| compound | space group | system | theory | remark | result | experiment |
|---|---|---|---|---|---|---|
| Co3Ag | Pmmm | +1.5% (001) biaxial strain | DFT-PBEsol | - | cell parameter a 2.637 Å; b lattice parameter 3.513 Å; c-axis lattice parameter 5.284 Å; theoretical density 9.658 g/cc; mean NN distance 2.409 Å; shortest Ag–neighbor distance in the first coordination shell 2.637 Å | - |
| Cs2Tl2MnO4 | P21/m | - | DFT (r2SCAN) | - | net magnetization 0.33 μ_B/atom | - |
| TiSnSe4 | P3m1 | +2% biaxial (0001) strain at constant perpendicular cell length | PET-MAD-S 1.6+D3(BJ) (machine-learned potential) | - | strain energy 8.566 meV/atom; average in-plane stress (σxx + σyy)/2 (tensile > 0) 2.690 GPa | - |
| TiTaGe2 | Cmmm | - | PET-OMat-S (machine-learned potential) | - | enthalpy of formation -0.27 eV/atom | - |
| O3-NaScO2 | - | - | DFT-PBEsol | - | cell parameter a 3.151 Å; c-axis lattice parameter 16.23 Å; theoretical density 3.570 g/cc; mean NN distance 2.201 Å; shortest O–neighbor distance in the first coordination shell 2.127 Å; longest O bond length in the first coordination shell 2.127 Å | a = 3.166, c = 16.27 Å (diffraction) |
| Mn7CoCr4O16 | C222 | - | PBE+U | - | largest single-site spin moment (m_max) 4.580 μ_B | - |
| SnSi5 | P3m1 | - | MACE-MPA-0 (machine-learned potential) | - | K0 76 GPa | - |
| Cd3In | Pm-3m | keeping the Ag3In lattice | DFT-PBE | - | mean density of states in a window of roughly ±0.2 eV centred on EF 0.288 states/eV per atom; mean magnitude of the group velocity on the Fermi surface 14.39 10⁵ m/s; VRH shear modulus G 22.03 GPa; aggregate Young's modulus Y (VRH) 62.47 GPa; elastic stiffness c11 179.9 GPa; elastic stiffness c12 100.7 GPa | - |
| SnWO5 | Pmn2_1 | - | DFT-PBE | - | me* 0.73 m0 | - |
| Ga5AlN6 | R3 | - | MACE-MPA-0 (machine-learned potential) | - | VRH shear modulus G 102.6 GPa; aggregate Young's modulus Y (VRH) 253.2 GPa; elastic stiffness c11 312.6 GPa; elastic stiffness c12 105.7 GPa; elastic stiffness c13 59.67 GPa; elastic stiffness c33 351.5 GPa | - |
| Zr4BNS2 | P-3m1 | - | PET-OMat-S (machine-learned potential) | - | K0 152 GPa | - |
| Na2CO3 (disodium carbonate) | C2/m | +3% [001] uniaxial strain | DFT-PBEsol | - | longest C bond length in the first coordination shell 1.297 Å; ⟨ε⊥⟩ -0.523 % | - |
| TiMg | P4/mmm | - | PET-OMat-S (machine-learned potential) | - | energy relative to the CuPt-type phase -6.38 meV/atom | - |
| Ca3BaS | Pm-3m | - | DFT (r2SCAN) | - | mean density of states in a window of roughly ±0.2 eV centred on EF 0.635 states/eV per atom | - |
| Sb4Si3O12 | I-43d | - | MACE-MPA-0 (machine-learned potential) | - | lowest Γ-point phonon frequency excluding acoustic modes (imaginary reported as negative) 71.27 cm-1 | - |
| Cr2Nb4C3 | P-3m1 | - | PET-OMat-S (machine-learned potential) | - | enthalpy of formation -0.29 eV/atom | - |
| InGaScN3 | I4mm | on the lattice of InGaAlN3 | DFT-PBE | - | calculated bandgap energy 0.30 eV | - |
| MoVS4 | P-6m2 | - | PBE+D3(BJ) | - | mean density of states in a window of roughly ±0.2 eV centred on EF 0.306 states/eV per atom; near-EF spin polarization -37.63 %; largest single-site spin moment (m_max) 0.708 μ_B | - |
| Sr2TiSnS6 | P-3m1 | - | DFT-PBEsol | - | cell parameter a 6.623 Å; c-axis lattice parameter 5.866 Å; theoretical density 3.981 g/cc; mean NN distance 2.630 Å | - |
| Fe3Co3Mg2C2 | P4mm | +0.5% uniaxial strain along [110] | DFT (LDA) | - | net magnetization 0.49 μ_B/atom | - |
| BaTiO3 (barium metatitanate) | Amm2 | -4.5% (010) biaxial strain | DFT-PBE | - | strain energy 57.14 meV/atom; average in-plane stress (σxx + σyy)/2 (tensile > 0) -16.35 GPa | - |
| NbWTe4 | P-6m2 | - | vdW-DF-cx | - | calculated bandgap energy 0.00 eV | - |
| ZrSiO4 | P2/c | - | DFT-PBEsol | - | average volume per atom 11.2 A^3/atom | ZrSiO4 (I41/amd): volume 10.86 Å³/atom (diffraction) |
| PtCoOSe | R3m | - | DFT-PBE | - | cell parameter a 3.142 Å; c-axis lattice parameter 20.00 Å; theoretical density 10.16 g/cc; mean NN distance 2.074 Å; shortest Pt–neighbor distance in the first coordination shell 1.994 Å; longest Pt bond length in the first coordination shell 1.994 Å | - |
| Sn2SSe3 | C2 | - | WC | - | calculated bandgap energy 1.16 eV | - |
| Sn3ZnO4 | Pmm2 | -2.25% biaxial strain in the (001) plane | PBE+D3(BJ) | - | longest O bond length in the first coordination shell 2.227 Å; εzz (z normal to the (001) plane) 0.692 % | - |
| NaBiHf2O6 | I-42m | - | MACE-MPA-0+D3(BJ) (machine-learned potential) | without LO-TO splitting | highest optical phonon frequency at Γ 802 cm-1 | - |
| LiBiO3 | R-3c | - | HSE06@PBE | - | calculated bandgap energy 1.70 eV | LiBiO3 (Pccn): optical gap 1.8 eV (diffuse reflectance) |
| ordered W0.5Mo0.5 | Ama2 | +3.6% biaxial (010) strain at constant perpendicular cell length | PET-OMAD-S (machine-learned potential) | - | strain energy 73.73 meV/atom; average in-plane stress (σxx + σyy)/2 (tensile > 0) 19.32 GPa | - |
| ScGaAl2N4 | Pm | - | DFT (r2SCAN) | doubtful | hole conductivity effective mass (directional harmonic mean) 1.571 m0 | - |
| Sr2HfTiO6 | Amm2 | +2% biaxial strain in the (001) plane | DFT-PBEsol | - | longest Ti bond length in the first coordination shell 1.953 Å; εzz (z normal to the (001) plane) -1.471 % | - |
| MgSn3Zn2O6 | Pm | -1.5% biaxial (001) strain at constant perpendicular cell length | PBE+D3(BJ) | - | mean NN distance 2.025 Å; shortest O–neighbor distance in the first coordination shell 1.930 Å; longest O bond length in the first coordination shell 2.270 Å | - |